According to MACE-MPA-0 (machine-learned potential), GaIn$_2$P$_2$As [I$\bar{4}$m2] has an incompressibility of 64 GPa.
According to GGA-PBEsol, NbTi$_3$N$_4$ [Pm$\bar{3}$m] has an incompressibility of 310 GPa.
At the GGA-PBEsol level, lithium gallate (LiGaO$_2$) [Pna2$_1$] shows an incompressibility of 90 GPa.
According to PET-OMat-S (machine-learned potential), Ni$_{12}$PdFeMn$_2$ [Pmmm] has an incompressibility of 179 GPa.
According to SevenNet-l3i5 (machine-learned potential), MgHg2ZnSe4 [C2] has an incompressibility of 45 GPa.
At the PET-OMat-S (machine-learned potential) level, ZrHf$_3$N$_4$ [I4/mmm] shows an incompressibility of 251 GPa.
At the MACE-MPA-0 (machine-learned potential) level, Te$_3$MoO$_{12}$ [Im$\bar{3}$m] shows an incompressibility of 158 GPa.
According to PET-OMat-S (machine-learned potential), L12 AuCu$_3$ [Pm$\bar{3}$m] has an incompressibility of 141 GPa. Experiment gives it a bulk modulus of 152 GPa.
At the GGA-PBEsol level, Ca2ZrSnO6 [P4/mmm] shows an incompressibility of 165 GPa.
At the SevenNet-l3i5 (machine-learned potential) level, Hf4CN3 [Pmmm] shows an incompressibility of 245 GPa.
At the MACE-MPA-0 (machine-learned potential) level, Sr$_2$K$_5$Sb$_3$ [I4/mmm] shows an incompressibility of 16 GPa.
At the SevenNet-0 (machine-learned potential) level, PtCu$_4$Co$_3$ [P3m1] shows an incompressibility of 161 GPa.
According to GGA-PBEsol, Tl$_2$CuAgS$_4$ [I$\bar{4}$] has an incompressibility of 62 GPa.
According to r²SCAN, In$_2$PAs [Pmn2$_1$] has an incompressibility of 63 GPa.
At the PET-OMAD-S (machine-learned potential) level, In₂GaAlSb₄ [Pm, #6] shows an incompressibility of 45 GPa.
At the PET-OMAD-S (machine-learned potential) level, Ga$_2$RhRu [Fm$\bar{3}$m] shows an incompressibility of 202 GPa.